Simulation summary

In2Sc2AlN5 (R3m) (on the lattice of Y2Sc2AlN5) was studied in HSE06, where its calculated band gap equals 2.13 eV. Within r2SCAN+D4, SrCaHgF6 (Imm2) is found to have a mean electronic relative permittivity of 2.510 and a long-wavelength refractive index (mean over directions) of 1.584. TaRu2Ag (I-4m2) was studied in PBEsol, where its resistivity times mean free path, ρλ (mean over directions) equals 9.683 10⁻¹⁶ Ω m², its resistivity times mean free path, ρλ (in the basal plane) equals 8.628 10⁻¹⁶ Ω m², its resistivity times mean free path, ρλ (along c) equals 12.82 10⁻¹⁶ Ω m² and its Poisson's ratio (Hill average) equals 0.328. Within HSE06, NiGa (Cmcm) is found to have a calculated band gap of 0.00 eV. MgLa2Y (P4mm) ((001)-plane biaxial strain: -1.6%) was studied in PBEsol, where its lowest optical phonon at the zone centre (negative if imaginary) equals 67.24 cm⁻¹. CaNiBN (P4/nmm) was studied in r²SCAN, where its lowest optical phonon at the zone centre (negative if imaginary) equals 143.9 cm⁻¹. HfTi2Re (Immm) was studied in HSE06 (remark: without LO-TO splitting), where its highest zone-center phonon equals 292 cm⁻¹. Within r2SCAN+SOC, Sr4Ga2Al (R-3m) is found to have a volume of 33.8 Å³ per atom. Within r²SCAN, AuGa (Pnma) is found to have a formation energy of -0.22 eV per atom. Within PET-OMat-S (machine-learned potential), ordered Hf0.25Zr0.75VGe (I4mm) is found to have a shear modulus (Hill average) of 45.32 GPa, a Young's modulus (Hill average) of 123.3 GPa, a highest zone-centre vibration of the computed cell of 293.1 cm⁻¹, an energy of mixing from HfVGe and ZrVGe in the P4/nmm structure of 0.418 meV/atom, a Poisson's ratio (Hill average) of 0.361 and a longitudinal speed of sound in a polycrystal of 5.183 km/s. Ga3Al2N4P (R3m) was studied in HSE06, where its calculated band gap equals 0.00 eV. Within SevenNet-l3i5 (machine-learned potential), Y2HfNiCu2Al3 (Amm2) is found to have a shear modulus (Hill average) of 30.35 GPa, a Young's modulus (Hill average) of 82.06 GPa, a Poisson's ratio (Hill average) of 0.352, a longitudinal speed of sound in a polycrystal of 4.535 km/s, a transverse speed of sound in a polycrystal of 2.168 km/s and an elastic Debye temperature of 278.0 K. Within r²SCAN, titanium tetrafluoride (Fdd2) (remark: without LO-TO splitting) is found to have a highest zone-center phonon of 754 cm⁻¹. H2P2ZrO6 (P-3) was studied in r2SCAN+D3(BJ), where its lattice constant a equals 5.429 Å, its density equals 3.050 g/cm³, its mean distance to the nearest neighbour equals 1.525 Å and its mean distance from P to its 4 nearest neighbours equals 1.490 Å. Experiment gives it a = 5.418, c = 5.579 Å (X-ray powder diffraction). Within HSE06, ZnLaNi2As2 (P-3m1) (on the lattice of MgLaNi2As2) is found to have a calculated band gap of 0.00 eV. Cd3PbSe4 (Pm-3m) was studied in HSEsol, where its bulk modulus equals 68 GPa. LaRu2Ga2C (P4/mmm) was studied in HSE06, where its calculated band gap equals 0.00 eV. GaBiO4 (Cmmm) was studied in SCAN, where its calculated band gap equals 0.00 eV. Within SCAN, CaCoRuGe2 (I-4m2) is found to have a density of states within about 0.2 eV of the Fermi level of 0.565 states/eV per atom. BeHg3Se2Te2 (Pmm2) was studied in HSE06, where its calculated band gap equals 0.30 eV. Within r²SCAN, HfRuIrAl (F-43m) ([111] axis strained uniaxially by +2%) (remark: doubtful: the gap is so narrow that the bands may be crossed or inverted) is found to have a calculated smallest direct gap of 0.110 eV. CaLa2O4 (Fd-3m) was studied in r2SCAN+D3(BJ), where its lowest optical phonon at the zone centre (negative if imaginary) equals 45.36 cm⁻¹, its mean electronic relative permittivity equals 3.629, its long-wavelength refractive index (mean over directions) equals 1.905 and its birefringence (extraordinary less ordinary index) equals 0.000. Within r²SCAN, ordered AlP0.5Sb0.5 (Pmc2_1) ((001)-plane biaxial strain: -0.5%) is found to have a longest distance from Al to its first shell of neighbours of 2.659 Å and a strain normal to the (001) plane of 0.225 %. Tl3Ga3SeS2Te3 (P1) was studied in HSE06+D3(BJ), where its volume equals 25.9 Å³ per atom.